DFT results

monoclinic germanium(IV) selenide in P2_1/c, no. 14; PBE0; computed VBM–CBM gap: 3.3 eV [measured: GeSe2 (amorphous): optical gap = 2.2 eV (optical absorption)]
cubic iron monoaluminide in Pm-3m, no. 221, +1.6% biaxial strain in the (111) plane; rev-vdW-DF2; net magnetic moment μ: 0.3 μ_B/atom
monoclinic C6H14O5 in C2, no. 5, at 1.5 GPa; r2SCAN+D3(BJ); volume: 7 A^3/atom [measured: C6H14O5 (C2) at ambient pressure: volume = 7.92 Å³/atom (296 K, diffraction)]
Y3Li4Ge4 in Immm, on the lattice of Y3Cu4Ge4; r2SCAN meta-GGA; electronic density of states near the Fermi level (within about 0.4 eV): 0.213 states/eV per atom
hexagonal CoV3N2 in P6_3/mmc, no. 194; r2SCAN meta-GGA (remark: doubtful); electronic density of states near the Fermi level (within about 0.4 eV): 0.759 states/eV per atom; spin polarization near the Fermi level: -1.35 %; highest spin moment of any atom: 1.763 Bohr magnetons
Rb4Ta3NbO12 in Im-3m; r2SCAN meta-GGA; computed E_g (direct): 2.320 eV
trigonal Pt3S2Se2Te2 in P3m1, no. 156, -1.5% uniaxial strain along [11-20]; rev-vdW-DF2; volume: 21 A^3/atom
rhombohedral Mo3Cr3Si2 in R-3, no. 148, +1% uniaxial strain along [1-100]; r2SCAN meta-GGA; volume: 13 A^3/atom
La4BiSbSe2 in P2/m; AM05 (remark: doubtful: it includes the strain energy of another functional's geometry); ΔE_f: -1.6 eV per atom
YSc4N5 in R-3m; DFT (PBEsol) (remark: without LO-TO splitting); highest-frequency Γ mode without LO–TO splitting: 623 cm⁻¹
half-Heusler PbNiTi in F-43m, no. 216; DFT (PBEsol); average electron effective mass: 0.74 mₑ
CaSn2S3 in I4/mmm; HSE06 hybrid DFT; computed E_g (direct): 0.607 eV; harmonic average of the effective mass of holes over crystal directions: 0.105 mₑ
rhombohedral Y5N in R-3m, no. 166, -1.5% uniaxial strain along [1-100]; DFT (PBEsol); electronic density of states near the Fermi level (within about 0.2 eV): 1.024 states/eV per atom; strain energy: 1.766 meV/atom; σ (uniaxial, tension positive): -1.482 GPa
cubic Sn4As3P in Pm-3m, no. 221; rev-vdW-DF2; computed VBM–CBM gap: 0.0 eV
monoclinic Al2GaIn3As5P in Cm, no. 8; DFT-LDA; harmonic average of the effective mass of holes over crystal directions: 0.081 mₑ
monoclinic Pd8Pt2Mn in C2/m, no. 12, spins alternating (110) planes; DFT (PBEsol); volume: 15 A^3/atom
B1 lanthanum mononitride; CHGNet 0.3.0 (machine-learned potential); volume: 19 A^3/atom [measured: volume = 18.30 Å³/atom (diffraction)]
Hg2Zn3SSe4 in R3m; Stillinger-Weber (force field); lowest zone-center optical phonon frequency (negative if imaginary): 30.62 cm⁻¹
rhombohedral MoZnF6 in R-3, no. 148; N12; highest spin moment of any atom: 1.663 Bohr magnetons
Ga2S3 in I41md, +2% uniaxial strain along [001]; HSE06 hybrid DFT; mean transverse strain ε_trans: -0.273 %
tetragonal AlGd3 in P4mm, no. 99; HSE06 hybrid DFT (remark: not the ground state); electronic density of states near the Fermi level (within about 0.4 eV): 0.623 states/eV per atom; highest spin moment of any atom: 7.158 Bohr magnetons
tetragonal Al4GaN2As3 in I-4m2, no. 119; HSE06 hybrid DFT; computed VBM–CBM gap: 0.0 eV
tetragonal SnRb2H5F in I4mm, no. 107, +2.25% uniaxial strain along [100], other dimensions held; HSE06+BSE; median energy of optical transitions: 6.218 eV
hexagonal ZnAg4Sr in P-6m2, no. 187; HISS; G_Hill: 26.03 GPa; VRH Young's modulus: 68.09 GPa; elastic stiffness c11: 89.44 GPa; elastic stiffness c12: 36.72 GPa; elastic stiffness c13: 41.90 GPa; elastic stiffness c33: 116.9 GPa